Simulation summary

When beta-lithium metatitanate (C2/c, monoclinic) is calculated with r²SCAN+U, the density is 3.44 g/cm³ and the energy above competing phases is -55 meV/atom. In experiments on Li2TiO3 (C2/c), the density is 3.42 g/cm³. When cadmium pyroborate (P-1, triclinic) is calculated with HSE06, the volume is 11.8 Å³ per atom. As measured, it has a volume of 11.68 Å³/atom (293 K, diffraction). We ran r²SCAN+U on Li5Cr3O8 (P43212) and found that its formation energy is -2.27 eV per atom. When the samarium cobalt chromium oxide Sm<sub>2</sub>CoCrO<sub>6</sub> (P2<sub>1</sub>/c, monoclinic) is calculated with r²SCAN, the density is 7.70 g/cm³ and the energy above competing phases is -1 meV/atom. When Co2As (P-62m) is calculated with r²SCAN, the net magnetic moment is 0.37 μB per atom. We ran r²SCAN on ThLiON (R-3m, rhombohedral) and found that its density is 8.11 g/cm³, its energy above competing phases is 39 meV/atom and its cohesive energy is 6.08 eV/atom. We ran PBEsol on the rhodium palladium hydride RhPdH<sub>3</sub> (R3m, rhombohedral) and found that its volume is 7.7 Å³ per atom. We ran r²SCAN on CuK<sub>4</sub>O<sub>2</sub>Br<sub>2</sub> (Ibam, orthorhombic) and found that its net magnetic moment is 0.00 μB per atom. We ran r²SCAN+rVV10 on tin(II) oxide (Cmce, orthorhombic) and found that its net magnetic moment is 0.00 μB per atom. We ran HSE06 on BiMnO3 (R-3) and found that its formation energy is -1.44 eV per atom. We ran HSE06 on the barium strontium molybdenum oxide Ba<sub>2</sub>SrMoO<sub>6</sub> (I4/m, tetragonal) and found that its formation energy is -2.65 eV per atom. We ran r²SCAN on KRhTe2 (R-3m) and found that its density is 5.85 g/cm³ and its cohesive energy is 3.44 eV/atom. We ran HSE06+D3 on Sr<sub>2</sub>ICl<sub>3</sub> (P3m1, trigonal) and found that its calculated band gap is 5.60 eV. When Lu3TeS2Br3 (P21/m) is calculated with HSE06, the calculated least direct gap is 2.25 eV. When CaYNi<sub>4</sub> intermetallic (F-43m, cubic) (element: H) is calculated with r²SCAN, the mean binding energy of the H that fills it is 0.47 eV. When sodium hexafluorotantalate (Fm-3m, cubic) is calculated with HSE06, the calculated least direct gap is 8.68 eV. We ran r²SCAN+U on cobaltic fluoride (C222<sub>1</sub>, orthorhombic) and found that its largest altermagnetic splitting is 0.20 eV, its mean altermagnetic splitting is 0.044 eV and its lead of the best altermagnetic order over the best other is 31.0 meV per magnetic atom. We ran HSEsol on caesium silver antimony chloride double perovskite (Fm-3m, cubic) and found that its formation energy is -1.41 eV per atom. We ran r²SCAN+U on perovskite PuCrO<sub>3</sub> and found that its density is 9.97 g/cm³ and its energy above competing phases is -11 meV/atom. In the lab, it shows a density of 9.727 g/cm³ (perovskite, from unit-cell volume). When orthorhombic MnCoSi (Pnma) is calculated with PBE, the density is 6.59 g/cm³, the energy above competing phases is 14 meV/atom, the cohesive energy is 4.93 eV/atom and the states at Fermi level is 0.68 per eV per atom. We ran r²SCAN+U+rVV10 on CrMnSi<sub>2</sub>O<sub>6</sub> (C2/c, monoclinic) and found that its density is 3.78 g/cm³. When MnFe<sub>6</sub>Ga intermetallic (Fm-3m, cubic) is calculated with r²SCAN, the net magnetic moment is 1.27 μB per atom. We ran PBE on Ca<sub>5</sub>Sn intermetallic (I4/mcm, tetragonal) and found that its net magnetic moment is 0.00 μB per atom. When SnIrRhLaGe (P4/nmm, tetragonal) is calculated with r²SCAN, the volume is 20.1 Å³ per atom. When Mn<sub>2</sub>NbSn intermetallic (Fm-3m, cubic) is calculated with r²SCAN, the formation energy is -0.12 eV per atom. When the lutetium gold telluride LuAu<sub>3</sub>Te<sub>3</sub> (R-3c, rhombohedral) is calculated with r²SCAN+rVV10, the density is 10.16 g/cm³, the energy above competing phases is 224 meV/atom and the cohesive energy is 3.73 eV/atom. When Re6CoB2 (Pbcn) is calculated with r²SCAN, the shear modulus is 123 GPa and the Young's modulus is 333 GPa. When Sm<sub>2</sub>Mg<sub>3</sub>In intermetallic (R-3m, rhombohedral) is calculated with r²SCAN, the volume is 25.8 Å³ per atom. When tetragonal lithium metaborate is calculated with PBEsol, the density is 2.89 g/cm³. When LiBO2 (P21/c) is measured, the density is 2.18 g/cm³. When sodium orthophosphate (Pmn2<sub>1</sub>, orthorhombic) is calculated with DD-r²SCANH, the excess of the least direct gap over the band gap by DD-r2SCANH is 0.02 eV. We ran r²SCAN on the thallium strontium chromium oxide Tl<sub>2</sub>SrCr<sub>2</sub>O<sub>8</sub> (R-3m, rhombohedral) and found that its formation energy is -2.01 eV per atom. When LiNi2F6 (P42/mnm) is calculated with r²SCAN, the formation energy is -2.35 eV per atom.